Computed values

Formula & Space group & Case & Functional & Computed E$_{g}$ [eV] & expt. \\
\hline
Sn$_{2}$MgCaO$_{6}$ & Imm2 & - & HSE & 3.55 & - \\
La2AsTe & R-3m & - & HSE & 0.00 & - \\
ZnSc$_{2}$GeO$_{6}$ & R3 & - & GGA-PBEsol & 3.43 & - \\
Bi$_{2}$S$_{2}$Se & R$\bar{3}$m & - & HSE06+D3(BJ) & 1.20 & - \\
silver zinc phosphate (AgZnPO$_{4}$) & I$\bar{4}$ & +0.8% biaxial strain in the (001) plane & r²SCAN & 2.39 & - \\
B$_{4}$P$_{2}$AsSb & Amm2 & - & r²SCAN & 0.77 & - \\
Cd$_{2}$Ge$_{2}$AsP$_{3}$ & C2 & +2% uniaxial strain along [100], other dimensions held & DD-r²SCANH & 1.19 & - \\
TaSi & Cmcm & - & WC & 0.00 & - \\
IrCu2Al & I4/mmm & - & HSE & 0.00 & - \\
CuSrLiF$_{6}$ & P312 & - & HSE & 4.18 & - \\
Y$_{6}$N$_{3}$S$_{2}$O & C2/m & on the lattice of Sc6N3S2O & HSE12s+SOC & 0.00 & - \\
Al$_{3}$InN$_{4}$ & Amm2 & - & r²SCAN & 2.44 & - \\
Lu$_{2}$YF$_{3}$Br$_{6}$ & C2/m & - & M06-SX & 5.30 & - \\
Cd$_{5}$STe$_{4}$ & I$\bar{4}$m2 & - & r²SCAN50 & 3.74 & - \\
strontium yttrate (SrY$_{2}$O$_{4}$) & Fd$\bar{3}$m & - & HSE & 5.30 & SrY2O4 (Pnma): band gap 6.1 eV (vacuum-ultraviolet reflectance) \\
GaNbF$_{6}$ & P312 & +1.6% biaxial strain in the (0001) plane & HSE & 4.20 & - \\
Zn$_{5}$SSe$_{4}$ & R3m & +2.4% biaxial strain in the (11-20) plane, other dimensions held & GW (G0W0@PBEsol) & 2.15 & ZnS0.2Se0.8 (P63mc): band gap 2.84 eV (nanostructure, UV-vis absorption edge) \\
Zr3C2 & C2/m & on the lattice of Ti3C2 & optB86b-vdW & 0.00 & - \\
NiPdO$_{2}$ & R$\bar{3}$m & -0.5% biaxial strain in the (0001) plane & HSE & 0.00 & - \\
RaSr2Se3 & P-3m1 & - & HSE & 2.96 & - \\
wurtzite ZnO & P63mc & +5.4% shear strain between [1-100] and [11-20] & HSE & 2.43 & unstrained ZnO (wurtzite, P63mc): band gap 3.35 eV (300 K, direct) \\
SrNaAs & F$\bar{4}$3m & - & r²SCAN & 1.79 & - \\
ZnCdS$_{2}$ & Cm & - & HSEsol & 2.49 & - \\
TeBr$_{3}$ & Cm & - & rVV10 & 1.81 & - \\